Calculated properties

Calculations on Ag3SnTe3 (space group R-3) with HSE06 yield a volume of 34.6 Å³/atom.
Calculations on CaIr2Al10 (space group Cmcm) with r²SCAN yield a volume of 16.2 Å³/atom.
With r²SCAN+rVV10, we obtain for AgI2 (space group C2/m) a volume of 33.7 Å³/atom.
With HSE06+D3, we obtain for InTe (space group I4/mcm) a volume of 29.8 Å³/atom. Experimentally, InTe (Fm-3m) has a volume of 29.22 Å³/atom (diffraction).
With r²SCAN, we obtain for MgV2Mo2S8 (space group Imm2) a volume of 18.7 Å³/atom.
With r²SCAN+rVV10, we obtain for TlPbPS4 (space group Pnma) a volume of 25.0 Å³/atom. In the lab, it shows a volume of 25.05 Å³/atom (293 K, diffraction).
Calculations on NbPdSi (space group Pnma) with r²SCAN yield a volume of 15.1 Å³/atom.
Calculations on TiGeO3 (space group R-3) with HSE06+D3 yield a volume of 13.4 Å³/atom.
Calculations on BaSb2O(BO3)2 (space group P6_3/m) with r²SCAN+rVV10 yield a volume of 13.6 Å³/atom.
With r²SCAN+rVV10, we obtain for Zn7Al (space group P-6m2) a volume of 14.5 Å³/atom.
With HSE06+D3, we obtain for CuZn2AlTe4 (space group I-42m) a volume of 26.9 Å³/atom.
Calculations on Sc2OsPd (space group Fm-3m) with r²SCAN+rVV10 yield a volume of 16.8 Å³/atom.
With HSE06, we obtain for PrCd3P3 (space group P6_3/mmc) a volume of 24.1 Å³/atom. Experimentally, it has a volume of 23.51 Å³/atom (diffraction).
Calculations on TlBa2FeO5 (space group Cmc2_1) with r²SCAN+U yield a volume of 16.4 Å³/atom.
With r²SCAN, we obtain for NiSn (space group P6/mmm) a volume of 17.1 Å³/atom. Experiment gives NiSn (P63/mmc) a volume of 18.18 Å³/atom (diffraction).
With r²SCAN+rVV10, we obtain for La4CoBi2 (space group I4/mmm) a volume of 31.7 Å³/atom.
With r²SCAN, we obtain for SrInAlTe4 (space group P4/nbm) a volume of 35.8 Å³/atom.
Calculations on ZnSnBiSb (space group R3m) with r²SCAN+rVV10 yield a volume of 32.5 Å³/atom.
With HSE06, we obtain for Ba4SrO5 (space group I4/m) a volume of 20.4 Å³/atom.
Calculations on C15 TaV2 with r²SCAN yield a volume of 14.9 Å³/atom. Experimentally, it has a volume of 15.29 Å³/atom (diffraction).
With r²SCAN+rVV10, we obtain for ZrGeTe3 (space group Pnma) a volume of 31.8 Å³/atom.
Calculations on Sc3MgIn4 (space group I4/mmm) with PBEsol yield a volume of 21.5 Å³/atom.
Calculations on LaHfN2 (space group R-3m) with r²SCAN yield a volume of 14.3 Å³/atom.
Calculations on LiAgO (space group I4/mmm) with r²SCAN yield a volume of 13.2 Å³/atom.